DFT results

formula	symmetry	case	functional	remark	result	experimental value
Cd5S4Se	R-3m	(11-20) surface, 3.8 Å film	HSE06	-	electron affinity 4.01 eV	-
La$_3$BiO$_6$	No. 148	Sr-on-La substitution, 1 out of 12	r2SCAN	-	substitution energy 2.60 eV	-
Mg$_3$La$_3$Pd$_2$In(10$\bar{1}$0) slab	No. 189	13.0 Å thick	PBEsol	-	density of states within about 0.2 eV of the Fermi level 0.858 states/eV per atom	-
VGa$_3$(1 0 0) slab	No. 139	3.7 Å thick	PBEsol	doubtful	spin polarisation near the Fermi level 7.98 %	-
lautite (CuAsS)	-	N-on-S substitution, 1 out of 8	r2SCAN	-	density of states within about 0.4 eV of the Fermi level 0.184 states/eV per atom	-
CsLaTe$_2$(11$\bar{2}$0) slab	No. 166	4.7 Å thick	PET-OMat-S+D3(BJ) (machine-learned potential)	-	surface energy 0.43 J/m2	-
ScNi$_2$Al$_2$	No. 129	-	HISS	-	density of states within about 0.4 eV of the Fermi level 0.433 states/eV per atom	-
Sc$_2$Mn$_2$O$_7$	No. 227	Cr-on-Mn substitution, 1 out of 8	HSE06	-	lattice constant a 9.558 Å; mean distance from the doped site to its 6 nearest neighbours 1.878 Å; change in volume per atom 0.194 %	-
Sr$_4$SSe$_3$	No. 13	-	HSE06	-	calculated widest gap near the Fermi level 3.145 eV; calculated gap between filled and empty levels 3.145 eV	-
GdBi$_2$O$_4$Cl	No. 123	Te-on-Cl substitution, 1 out of 4	DD-PBE0	doubtful: the run may have ended in a false, metastable or unconverged electronic or spin state	calculated widest gap near the Fermi level 1.308 eV; calculated gap between filled and empty levels 0.000 eV; net spin moment of the cell 28 μB	undoped GdBi2O4Cl (P4/mmm): band gap = 2.34 eV (powder, diffuse reflectance)
MgV$_2$O$_4$	No. 141	Cu-on-vanadium substitution, 1 out of 8	r2SCAN	-	substitution energy 3.83 eV	-
Ta4Nb2Al7	R3m	-	r2SCAN	-	volume 16.1 Å³/atom	-
Cs$_2$KIrH$_6$	No. 225	-	PBEsol	-	Poisson's ratio (Hill average) 0.281; longitudinal speed of sound in a polycrystal 2.902 km/s; transverse speed of sound in a polycrystal 1.600 km/s; elastic Debye temperature 207.9 K	-
Sn2Ge2SSe7	Pm	B substituting for Ge (next to 2 S and 4 Se), 1 in 4	r²SCAN+D3(BJ)	-	substitution energy 0.99 eV	-
Cd2HgSSeTe	C2	-	r2SCAN	-	volume 29.8 Å³/atom	-
Cs$_4$Zn$_3$CdAs$_4$	No. 121	-	PET-OMAD-S (machine-learned potential)	-	formation energy -0.42 eV/atom	-
La$_4$MnOSe$_6$	No. 186	Sb-on-Se substitution (5-fold site), 1 out of 12	PBEsol	-	net spin moment of the cell 9.002 μB; largest spin moment on one atom 4.077 μB	-
SrMg$_2$Rh(0 0 1) slab	No. 63	8.0 Å thick	PBEsol	-	density of states within about 0.2 eV of the Fermi level 0.562 states/eV per atom	-
Ni$_2$AuZn(1 0 0) slab	No. 119	3.7 Å thick	BLYP	-	density of states within about 0.2 eV of the Fermi level 0.965 states/eV per atom	-
NaTlO$_2$(0 0 1) slab	No. 141	9.4 Å thick	WC	-	work function 5.22 eV	-
MgHf$_4$Se$_8$	No. 166	Zr-on-Hf substitution (site 1 of 2), 1 out of 8	r2SCAN	-	lattice constant a 7.461 Å; lattice constant c 19.59 Å; mean distance from the doped site to its 6 nearest neighbours 2.707 Å; change in volume per atom 0.619 %	-
CsGeBiBr$_6$	No. 149	Se-on-Br substitution, 1 out of 18	PBEsol	-	net spin moment of the cell 1 μB; largest spin moment on one atom 0.229 μB	-
SnPt$_2$Se$_6$	No. 162	-	rev-vdW-DF2	-	formation energy -0.37 eV/atom	-
InGa$_3$Al$_2$As$_6$(1 0 0) slab	No. 5	18.2 Å thick	r²SCAN+D3(BJ)-ATM	doubtful: it includes the strain energy of another functional's geometry	surface energy 0.89 J/m2	-
Ru$_4$NiGe$_5$	No. 12	-	PET-OMat-S (machine-learned potential)	-	formation energy -0.14 eV/atom	-
BaAs$_2$P(0 0 1) slab	No. 12	9.0 Å thick	HSEsol	-	ionization potential 2.58 eV	-
CaZnSn	No. 216	-	PBEsol	without LO-TO splitting	highest zone-center phonon 207 cm-1	-
GeSi11C2	Cm	neutral Si-on-C antisite (site 2 of 2), 28-atom cell	HISS	-	density of states within about 0.4 eV of the Fermi level 0.007 states/eV per atom	-
tungstic oxide	No. 113	-	HSE06	-	calculated widest gap near the Fermi level 2.498 eV; calculated gap between filled and empty levels 2.498 eV	WO3 (P21/c): band gap = 2.7 eV (indirect)
Ca$_2$Rh$_3$CuSb$_4$	No. 21	Na-on-Ca substitution, 1 out of 6	r²SCAN+SOC	-	density of states within about 0.4 eV of the Fermi level 0.517 states/eV per atom	-
ScTeI	Pmmn	sheet, 1 layer	HSE06+D3	-	cleavage energy 0.16 J/m2	-
Cd2ZnS2Se	Cm	neutral Se vacancy (site 2 of 2), 24-atom cell	WC	-	calculated widest gap near the Fermi level 1.238 eV; calculated gap between filled and empty levels 1.238 eV	-